Calculated properties

Calculations on AuScF4 (Cmmm) with PBE+D3(BJ) yield a volume per atom of 16.7 A^3/atom.

Calculations on Hf<sub>4</sub>Co<sub>7</sub>Ge<sub>6</sub> (Im-3m) (+1.2% biaxial strain in the (110) plane) with PBEsol yield a volume per atom of 13.9 A^3/atom.

Calculations on 2H-SiC (P63mc) with revPBE yield a volume per atom of 10.7 A^3/atom. Experimentally, SiC (P63mc) has a volume of 10.34 Å³/atom (diffraction).

Calculations on NbWSe4 (P-6m2) (-3% uniaxial strain along [1-100]) with rVV10 yield a volume per atom of 21.8 A^3/atom.

Calculations on hcp Pd with MACE-MPA-0 (machine-learned potential) yield a volume per atom of 15.6 A^3/atom. Experiment gives Pd (Fm-3m) a volume of 14.71 Å³/atom (diffraction).

With PBEsol, we obtain for InGaN<sub>2</sub> (P3m1) a volume per atom of 13.6 A^3/atom.

With LDA, we obtain for fluorite-type PtGa<sub>2</sub> (+1.6% biaxial strain in the (001) plane) a volume per atom of 17.0 A^3/atom. Experiment gives unstrained PtGa2 (Fm-3m) a volume of 17.21 Å³/atom (diffraction).

Calculations on CaTiCo<sub>10</sub> (P6/mmm) (-1.5% biaxial strain in the (0001) plane) with PET-OMat-S (machine-learned potential) yield a volume per atom of 12.9 A^3/atom.